{"formula": "In2N6Sc3Y", "sg": "P2/m, monoclinic", "xc": "SevenNet-0+D3(BJ) (machine-learned potential)", "remark": "without LO-TO splitting", "highest optical phonon frequency at Γ [cm^-1]": 589}
{"formula": "PbHg2MgTe4", "sg": "I-4", "case": "on the lattice of CdHg2MgTe4", "xc": "MACE-MPA-0 (machine-learned potential)", "remark": "without LO-TO splitting", "highest optical phonon frequency at Γ [cm^-1]": 235}
{"formula": "CoRuTa", "sg": "P63/mmc, hexagonal", "case": "under 9 GPa", "xc": "HSE06", "remark": "without LO-TO splitting", "highest optical phonon frequency at Γ [cm^-1]": 301}
{"formula": "AsPRh3", "sg": "I212121, orthorhombic", "xc": "PBEsol", "remark": "without LO-TO splitting", "highest optical phonon frequency at Γ [cm^-1]": 419}
{"formula": "A-type O3Y2", "case": "+2.4% biaxial strain parallel to (0001)", "xc": "PBEsol", "remark": "without LO-TO splitting", "highest optical phonon frequency at Γ [cm^-1]": 472, "experimental value": "unstrained O3Y2 (Ia-3): highest zone-centre phonon 592 cm⁻¹ (powder, Raman)"}
{"formula": "SrPtGe3", "sg": "I4mm", "case": "+3.6% uniaxial strain along [001]", "xc": "PBEsol", "remark": "without LO-TO splitting", "highest optical phonon frequency at Γ [cm^-1]": 218}
{"formula": "HMg2Sb", "sg": "P4/nmm, tetragonal", "xc": "PBEsol", "remark": "without LO-TO splitting", "highest optical phonon frequency at Γ [cm^-1]": 1132}
{"formula": "CaNb2Pt2", "sg": "I4/mmm, tetragonal", "xc": "PET-OMat-S (machine-learned potential)", "remark": "without LO-TO splitting", "highest optical phonon frequency at Γ [cm^-1]": 199}
{"formula": "Au2Cs2KP2Rb", "sg": "Pm, monoclinic", "case": "under 8 GPa", "xc": "r2SCAN", "remark": "without LO-TO splitting", "highest optical phonon frequency at Γ [cm^-1]": 358}
{"formula": "Cu3GeLa4", "sg": "Pmm2, orthorhombic", "case": "+1.6% biaxial strain parallel to (001)", "xc": "PBEsol", "remark": "without LO-TO splitting", "highest optical phonon frequency at Γ [cm^-1]": 177}
{"formula": "beta-O3Te", "xc": "r2SCAN", "remark": "without LO-TO splitting", "highest optical phonon frequency at Γ [cm^-1]": 860}
{"formula": "GaRuSc", "sg": "Cmcm, orthorhombic", "xc": "HSEsol", "remark": "without LO-TO splitting", "highest optical phonon frequency at Γ [cm^-1]": 314}
{"formula": "AlIn2Sr3", "sg": "P4/mmm, tetragonal", "xc": "PET-OMat-S (machine-learned potential)", "remark": "without LO-TO splitting", "highest optical phonon frequency at Γ [cm^-1]": 169}
{"formula": "Cs2Se4TlV", "sg": "I-42m, tetragonal", "case": "under 1 GPa", "xc": "r2SCAN", "remark": "without LO-TO splitting", "highest optical phonon frequency at Γ [cm^-1]": 385}
{"formula": "NaCl-type HgS", "xc": "HSE06", "remark": "without LO-TO splitting", "highest optical phonon frequency at Γ [cm^-1]": 101, "experimental value": "HgS (P3121): highest zone-centre phonon 342 cm⁻¹ (Raman and infrared spectroscopy)"}
{"formula": "C11b PdTi2", "case": "+0.75% biaxial strain parallel to (110)", "xc": "PBEsol", "remark": "without LO-TO splitting", "highest optical phonon frequency at Γ [cm^-1]": 314}